Ba2IrGa (Pmmn)
functional: r²SCAN
volumetric mass density: 6.95 g/cm³
cohesive energy: 3.94 eV atom⁻¹
total DOS at the Fermi energy: 0.569 per eV per atom

Si–Si dimer with HS– on the left atom and –OCH3 on the right under −0.5% applied strain
functional: r2SCAN ΔSCF with a full core hole
O 1s core-level shift: -0.47 eV
ΔBE(Si 2p, left atom): 0.54 eV

MgAlCH (P3m1)
functional: r²SCAN
net magnetic moment μ: 0.00 μB per atom

(110) B2 PdBe surface
functional: PBE
surface energy per unit area: 1.72 J m⁻²

Cu3Ga4Al (R-3m, No. 166)
functional: r²SCAN
net magnetic moment μ: 0.00 μB per atom

(001) Pt5AlP surface (P4/mmm, No. 123), another cut
functional: r²SCAN
surface energy per unit area: 1.51 J m⁻²

MoTe2 with 10^18.5 titanium dopant atoms per cubic centimetre, synthesized at 650 °C with the anion share set to 0.3
functional: VASP (PBEsol)
common logarithm of the number of holes per cubic centimeter: 18.33
acceptor level E_A: 0.141 eV
log10 of the solid solubility limit in atoms/cm³: 19.30
μ − μ_sat: -0.186 eV

(103) Th2SbN2 surface (I4/mmm, No. 139)
functional: r²SCAN
remark: perhaps lowered by a distortion
surface energy per unit area: 0.85 J m⁻²

Pt/Os(0001) (ε = −2%, T = 250 °C, p = 10000 Pa)
functional: VASP (RPBE)
remark: counted from water less hydrogen
energy of adsorbed oxygen: 1.88 eV

beryllium-doped GaP with a dopant concentration of 10^16.4 cm⁻³, annealed at 375 °C after growth at 725 °C, an anion share of 0 and a hydrogen partial pressure of 10^−1.5 bar
functional: VASP (PBEsol with hybrid band edges)
common logarithm of the number of holes per cubic centimeter: 16.39
μ − μ_sat: -0.800 eV

EuScF5 (Immm, No. 71)
functional: a learned potential, on slabs that it relaxed and DFT didn't
Wulff-averaged surface energy from slabs optimized by a machine learning interatomic potential without DFT relaxation: 0.54 J m⁻²
area fraction of the dominant facet family in the Wulff shape (MLIP-relaxed slabs, no DFT relaxation): 45 %
flatness of the Wulff polyhedron based on surface slabs relaxed only with a machine-learned force field: 1.11
elongation of the Wulff construction from slabs optimized with a machine learning interatomic potential but not with DFT: 1.17
sphericity Ψ of the Wulff construction from slabs optimized with a machine-learned interatomic potential and not with DFT: 0.90

(100) half-Heusler LuAuPb surface, another cut
functional: r2SCAN+rVV10
surface energy per unit area: 1.49 J m⁻²

Ba2CuNiN2 (P-1, No. 2)
functional: r²SCAN
net magnetic moment μ: 0.05 μB per atom

Si: the Si(001) surface with 2 Cl and 1 Si added, structure 09d2d5
functional: r²SCAN
energy change from the start: -0.14 eV

CsBaAu2 (Pmmn)
functional: PBE
net magnetic moment μ: 0.00 μB per atom

BaScGe (P4/nmm)
functional: PBE
maximum magnetic moment on an individual atom: 0.21 Bohr magnetons
magnetic polarization J: 0.07 T
magnitude of the spin polarisation of the Fermi-level density of states: 4 %
energy change from FM to the most stable non-FM ordering: 9 meV per magnetic atom

AcPt (Pm-3m)
functional: PBE
cell volume per atom: 27.2 Å³ per atom

NV⁻ center in 3C-SiC with Sn at the cap site under (+1.6, +0.4, 0)% strain
functional: our DFT code (PBE, 216 sites)
axial zero-field splitting: 825.5 MHz
rhombic zero-field splitting parameter E: 111 MHz

(010) CsInZr2O6 surface (Immm, No. 71)
functional: r2SCAN+rVV10
valence band maximum below the vacuum level: 4.42 eV

Ba3Ca2Si2N6 (C2/c, No. 15)
functional: r²SCAN
net magnetic moment μ: 0.00 μB per atom

(10-12) ThCu2Sn surface (P63/mmc, No. 194)
functional: r²SCAN
r2SCAN molecular adsorption energy of CH4: -0.27 eV

ferric oxychloride (Pca21, No. 29)
functional: a learned potential, on a structure that the potential relaxed and DFT didn't
MLIP-relaxed volume (no DFT relaxation): 20.19 Å³ per atom
energy of formation ΔE_f from a machine-learned interatomic potential at the geometry optimized with that potential rather than DFT: -1.368 eV atom⁻¹
ΔE_MLIP vs. competing phases (MLIP-relaxed, not DFT-relaxed): 89 meV per atom
observed: FeOCl (Pmmn): volume 16.47 Å³/atom (diffraction); FeOCl (rhombic, Pmmn): formation enthalpy -408.4 kJ/mol (298 K)

Mg2BiI (I-42d)
functional: r2SCAN+rVV10
net magnetic moment μ: 0.00 μB per atom

Ta2BeB3 (Fmmm, No. 69)
functional: r²SCAN
cell volume per atom: 9.4 Å³ per atom